formula  symmetry  system  method  remark  result  measured
RbNaZnS2  C2/c  -  SOGGA  -  theoretical band gap 2.33 eV  -
BaPdS2  Cmcm  -  B3PW91  -  theoretical widest DOS gap near the Fermi level EF 1.679 eV; theoretical E_gap (HOMO-LUMO) 1.679 eV  -
NbGaO4  #12  Pb_Ga defect, 1 of 6 replaced  r2SCAN  -  total spin moment ms of the cell 1 Bohr magnetons; largest local spin magnetic moment μ_spin 0.190 Bohr magnetons  -
Pt2BiSe3  R-3m  neutral Pt vacancy (6-fold site), 48-atom cell, from the pure elements  r2SCAN  doubtful: it includes the strain energy of another functional's geometry  formation energy E_f 1.09 eV  -
Au4Sr5Ge  #123  Ba_Sr defect (site 3 of 3), 1 of 20 replaced  r2SCAN+D3(BJ)  -  ΔE_sub 0.10 eV  -
rutile TiO2  -  -  r2SCAN  -  V/N 10.5 Å³/atom  volume 10.39 Å³/atom (300 K, diffraction)
In2Ge2O7  #227  S_O defect (2-fold site), 1 of 28 replaced  AM05  doubtful: it includes the strain energy of another functional's geometry  ΔE_sub 3.67 eV  -
CrW4V5(110) surface  #123  6.4 Å slab  HSE12s  -  theoretical band gap 0.00 eV  -
ordered MgSn0.5Ge0.5N2  #7  -  PBEsol  -  electron effective mass 0.20 m_0  -
CdNiF4  Cmmm  (100) surface, 10.4 Å film  PET-OMat-S (machine-learned potential)  -  surface energy σ 0.61 J/m^2  -
TiBr2  #12  Ti_i^× defect, 36-atom supercell, Ti-rich conditions  r2SCAN  doubtful: it includes the strain energy of another functional's geometry  formation energy E_f 1.40 eV  -
Pd2Hf2Te7Cl  #164  dopant pair: middle  MS-PBEl  doubtful: it includes the strain energy of another functional's geometry  defect pairing energy (negative when pairing is favourable) 1.202 eV  -
NiPdCo2(11-20) surface  #187  5.1 Å slab  HISS  doubtful: the cells may be in different spin or electronic states, so their differences needn't come from the stated change  density of states N(E) averaged over approximately EF ± 0.2 eV 0.164 states/eV per atom; spin polarization around the Fermi energy 54.00 %; largest local spin magnetic moment μ_spin 2.359 Bohr magnetons  -
Ga2SiSe  #122  -  HSE06  -  formation energy -0.31 eV/atom  -
Ag3Pt(11-20) surface  #166  8.4 Å slab  HISS  doubtful  density of states N(E) averaged over approximately EF ± 0.2 eV 0.261 states/eV per atom  -
ThFe2Ge2  I4/mmm  Bi substituting for Ge, 1 in 10  r2SCAN  -  ΔE_sub 1.99 eV  -
Nb2Ge  #140  Zr_Nb defect, 1 of 16 replaced  HSE06  -  density of states N(E) averaged over approximately EF ± 0.4 eV 0.527 states/eV per atom  -
GaPd5Y  #123  Sn_Ga defect, 1 of 4 replaced  PBEsol  -  density of states N(E) averaged over approximately EF ± 0.4 eV 0.398 states/eV per atom  -
ordered La2Br2.5Cl0.5  #12  -  PBEsol  -  bulk modulus B 27 GPa  -
Zn2HgSSe2(010) surface  #44  4.0 Å slab  HISS  -  theoretical smallest valence-to-conduction band gap at the same k-point 2.793 eV  -
Al3Ru4B2  #123  V_B^× defect, 36-atom supercell, referenced to the pure elements  r2SCAN+SOC  doubtful: it includes the strain energy of another functional's geometry  formation energy E_f 1.70 eV  -
Rb2NbCl6  Fm-3m  -  WC  -  density of states N(E) averaged over approximately EF ± 0.2 eV 1.137 states/eV per atom  -
SnCuAg2Se4  #121  Ag_Sn^× defect, 32-atom supercell, referenced to the pure elements  PBEsol  -  formation energy E_f 1.91 eV  -
In4Al3N7  Imm2  -  HSE06  -  theoretical band gap 1.81 eV  -
chalcopyrite SnZnN2(110) surface  -  8.4 Å slab  r2SCAN+SOC  -  surface energy σ 1.70 J/m^2  -
Ni3PtCo3Mn  #25  Cu_Co defect (next to 4 Co, 2 Mn, 4 Ni and 2 Pt), 1 of 12 replaced  PBEsol  -  lattice parameter a 3.518 angstrom; length of lattice vector b 3.569 angstrom; lattice parameter c 7.185 angstrom; avg. dopant–NN distance (12 neighbors) 2.534 angstrom; volume change per atom 0.293 %  -
SnRuVTi(110) surface  #216  4.4 Å slab  LDA  -  WF 4.41 eV  -
Pb3La5S  #193  H_i^× defect, supercell of 36 atoms  r2SCAN+rVV10+SOC  -  density of states N(E) averaged over approximately EF ± 0.4 eV 0.626 states/eV per atom  -
ZnFe4Ta  #216  N_i^× defect, supercell of 24 atoms  r2SCAN  -  density of states N(E) averaged over approximately EF ± 0.4 eV 0.615 states/eV per atom; spin polarization around the Fermi energy -7.40 %; total spin moment ms of the cell 28.45 Bohr magnetons; largest local spin magnetic moment μ_spin 2.419 Bohr magnetons  -
Ga2BAs2Sb  #8  -  r2SCAN  -  lattice parameter a 6.814 angstrom; length of lattice vector b 11.63 angstrom; lattice parameter c 3.894 angstrom  -
MoPd2Au2  P-3m1  (10-10) surface, 7.2 Å film  r2SCAN+SOC  -  WF 4.92 eV  -
NiCoB2  #12  -  SG4  -  density of states N(E) averaged over approximately EF ± 0.4 eV 0.454 states/eV per atom  -